We ran DFT-LDA on Bi on the Se site (next to 3 Ta) in Se4 Ta1 W1 (P$\bar{6}$m2, No. 187) (Bi doping level: 6.25%) and found that its density of states within about 0.4 eV of the Fermi level is 0.315 states/eV per atom. When the (0001) face of Au1 Mg3 (P6$_3$/mmc, No. 194) (8.5 Å slab) is calculated with DFT (PBE), the mean distance to the nearest neighbour is 2.787 Å, the distance between the film's outermost nuclei is 6.944 Å and the shortest distance between two atoms is 2.726 Å. When Hf1 Sn1 Te4 (I$\bar{4}$, No. 82) (with -1.2% equibiaxial strain applied parallel to (001)) is calculated with DFT (PBE), the calculated widest gap near the Fermi level is 0.286 eV and the calculated gap between filled and empty levels is 0.286 eV. We ran DFT-LDA on a sheet of Mo4TeS3Se4 and found that its mean electron mass is 0.53 electron masses. When the (110) face of rock-salt strontium monotelluride (9.4 Å slab) is calculated with vdW-DF, the electron affinity is 1.92 eV. In experiments on SrTe (Fm-3m), the electron affinity is 2.4 eV (temperature dependence of conductivity and thermionic emission). We ran DFT (PBE) on In on the Si site (site 5 of 5) in Ge1 Si5 W3 (Cm, No. 8) (1/15 substitution) and found that its substitution energy is 2.17 eV. We ran r2SCAN meta-GGA on Pb on the Ti site (site 2 of 2) in ordered Hf$_{0.5}$Ti$_{0.5}$N (P2/m, No. 10) (1/6 substitution) and found that its density of states within about 0.4 eV of the Fermi level is 0.362 states/eV per atom. When the (100) surface of Cu2Sb (P4/nmm) (4.0 Å film) is calculated with vdW-DF2, the density of states within about 0.2 eV of the Fermi level is 0.791 states/eV per atom.